Computed values

hexagonal trisodium antimonide by LAK => energy of formation -0.51 eV per atom [experiment: formation enthalpy = -200 kJ/mol (298 K, thermochemical tables)]
CaC2-type potassium hyperoxide by HSE06+D3 => spin moment of O 0.30 μB